MoW₂ (#65) by PET-MAD-S 1.6 (machine-learned potential) -> volume 15.9 Å³/atom
AlGaO₃ (#148) by DFT (PBEsol) -> volume 9.1 Å³/atom
NbLaO₄ (#88) by PET-MAD-S 1.6 (machine-learned potential) (remark: doubtful: this method may have relaxed the cell to another structure than the given one) -> volume 13.8 Å³/atom; vs experiment: NbLaO4 (C2/c): volume = 13.85 Å³/atom (diffraction)
Ga2InAsSb2 (P3m1) by DFT (PBEsol) -> volume 28.6 Å³/atom
Sc₂YN₃ (#139) by PET-MAD-S 1.6 (machine-learned potential) -> volume 12.5 Å³/atom
LaMn2Si2 (I4/mmm) by PET-OMat-S (machine-learned potential) -> volume 17.1 Å³/atom; vs experiment: volume = 17.96 Å³/atom (diffraction)
Al3GaAs4 (P-43m) by DFT (PBE) -> volume 23.6 Å³/atom
orthorhombic tridymite (SiO₂) (#20) by MACE-MPA-0 (machine-learned potential) -> volume 15.8 Å³/atom; vs experiment: volume = 15.08 Å³/atom (diffraction)
NbVO₄ (#51) by DFT (PBEsol) -> volume 17.6 Å³/atom
ZnMg₃Se₃S (#8) by PET-OMAD-S (machine-learned potential) -> volume 24.3 Å³/atom
ScGe (Cmcm) by DFT (PBEsol) -> volume 18.6 Å³/atom
Ni₂WTi (#123) by SevenNet-l3i5 (machine-learned potential) -> volume 13.4 Å³/atom
Cd₂BrCl₃ (#42) by PBE+D3(BJ) -> volume 29.9 Å³/atom
Ga₂SSe (#187) by r²SCAN+D3(BJ) -> volume 23.0 Å³/atom
ZrGe₂SiO₈ (#47) by SevenNet-0 (machine-learned potential) -> volume 10.3 Å³/atom
AgCu3O2 (R-3m) by PBEsol+U+D3 -> volume 13.7 Å³/atom
InScYN₃ (#10) by DFT-LDA -> volume 12.4 Å³/atom
RbGeBrI₂ (#8) by DFT-LDA -> volume 35.8 Å³/atom
Si4GeC3 (Pm) by DFT (PBE) -> volume 13.3 Å³/atom
Au₂Pd (#63) by EAM (force field) -> volume 16.2 Å³/atom
Si₂CGe (#31) by DFT (PBEsol) -> volume 14.7 Å³/atom
Hf2GeSiO8 (Pm) by SevenNet-l3i5+D3(BJ) (machine-learned potential) -> volume 10.6 Å³/atom
rock-salt MgS (Fm-3m) by MACE-MPA-0 (machine-learned potential) -> volume 17.7 Å³/atom; vs experiment: volume = 17.61 Å³/atom (diffraction)
KNa3H4 (Pm-3m) by DFT (PBE) -> volume 16.5 Å³/atom
B4 MgO by SevenNet-l3i5 (machine-learned potential) -> volume 12.2 Å³/atom; vs experiment: MgO (Fm-3m): volume = 9.34 Å³/atom (296 K, diffraction)
InGaPAs (P3m1) by SevenNet-0+D3(BJ) (machine-learned potential) -> volume 24.1 Å³/atom
Al₄AsSb₃ (#25) by PET-OMAD-S+D3(BJ) (machine-learned potential) -> volume 26.6 Å³/atom
Mg2Zn3S3Se2 (R3m) by SevenNet-0 (machine-learned potential) -> volume 22.7 Å³/atom
Sn₄Cu (#68) by WC -> volume 23.9 Å³/atom
B2 HfRu (Pm-3m) by DFT (PBEsol) -> volume 16.4 Å³/atom; vs experiment: volume = 16.90 Å³/atom (diffraction)
GaSe (#8) by PET-OMat-S+D3(BJ) (machine-learned potential) -> volume 24.5 Å³/atom; vs experiment: GaSe (P63/mmc): volume = 24.13 Å³/atom (diffraction)
Pd₄SiGe₃ (#6) by DFT (PBEsol) -> volume 15.5 Å³/atom